Simulation summary

HSE06 run on intermetallic HfIrPtNi (Pmmm, no. 47) finished: total magnetic moment per atom = 0.21 μB/atom
LDA run on Pt2TiSe4Te2 (P-3m1, no. 164), -1% uniaxial strain along [11-20] finished: total magnetic moment per atom = 0.00 μB/atom
r2SCAN run on PdNO2F6 (Cmmm, no. 65), at 1.5 GPa finished: total magnetic moment per atom = 0.10 μB/atom
PBEsol run on kagome FeGe, -2.4% uniaxial strain along [1-100] finished: total magnetic moment per atom = 0.64 μB/atom; vs expt.: unstrained FeGe (cubic B20, P213): saturation moment per atom = 0.5 μB
LDA+U run on Mn3LiS4F2 (P-3m1, no. 164) finished: total magnetic moment per atom = 1.20 μB/atom
LDA (VWN) run on intermetallic Y3Co2Ga (P4/mmm, no. 123), -2.25% biaxial strain in the (001) plane, other dimensions held (remark: doubtful) finished: total magnetic moment per atom = 0.11 μB/atom
r2SCAN run on intermetallic Fe7Pd (Im-3m, no. 229) finished: total magnetic moment per atom = 2.47 μB/atom
PBEsol+U+SOC run on EuSb2O4I (P4/mmm) finished: total magnetic moment per atom = 0.74 μB/atom
r2SCAN run on pyrochlore V2Lu2O7, -1.2% uniaxial strain along [110] finished: total magnetic moment per atom = 0.18 μB/atom; vs expt.: unstrained V2Lu2O7 (pyrochlore, Fd-3m): saturation moment per atom = 0.169 μB (4.2 K)
r2SCAN run on intermetallic ScMnPb (P6_3/mmc, no. 194) finished: total magnetic moment per atom = 1.06 μB/atom
HSE06 run on rutile VO2 (P42/mnm), +1.5% biaxial strain in the (110) plane, other dimensions held finished: total magnetic moment per atom = 0.33 μB/atom
HISS run on intermetallic NbCo5 (Cmmm, no. 65) finished: total magnetic moment per atom = 1.48 μB/atom
LDA run on LaMn2AlGaB (P4mm) finished: total magnetic moment per atom = 0.31 μB/atom
BLYP run on scandium iron oxide (ScFeO3) (Amm2, no. 38) (remark: not the ground state) finished: total magnetic moment per atom = 0.91 μB/atom
LDA run on tantalum hafnium vanadium carbide (TaHf4VC3) (P3m1, no. 156) finished: total magnetic moment per atom = 0.00 μB/atom
PBEsol run on intermetallic ScRhNi2 (P4/mmm, no. 123), on the lattice of ScRhPt2 finished: total magnetic moment per atom = 0.23 μB/atom
r²SCAN+rVV10 run on scandium tantalum vanadium oxide (Sc6TaVO2) (Fm-3m, no. 225) finished: total magnetic moment per atom = 0.30 μB/atom
PBEsol run on YMnPb (P63/mmc), on the lattice of ScMnPb finished: total magnetic moment per atom = 0.89 μB/atom
PBEsol+SOC run on Ag2RuBr6 (Fm-3m) (remark: not the ground state) finished: total magnetic moment per atom = 0.21 μB/atom
PBEsol run on γ′-AlNi3, +1% uniaxial strain along [001] finished: total magnetic moment per atom = 0.18 μB/atom; vs expt.: unstrained AlNi3 (Pm-3m): saturation moment per atom = 0.0563 μB (magnetization measurement)
HSE06 run on AuRh (P-6m2) finished: total magnetic moment per atom = 0.68 μB/atom
LDA (VWN) run on intermetallic NbNiCo4 (F-43m, no. 216), on the lattice of NbRhCo4 finished: total magnetic moment per atom = 0.63 μB/atom
PBEsol+SOC run on cadmium nickel tin selenide (CdNiSnSe4) (I-4, no. 82) (remark: not the ground state) finished: total magnetic moment per atom = 0.28 μB/atom
vdW-DF-C09 run on VTiS2Te2 (P-6m2, no. 187), on the lattice of TiMoS2Te2 finished: total magnetic moment per atom = 0.14 μB/atom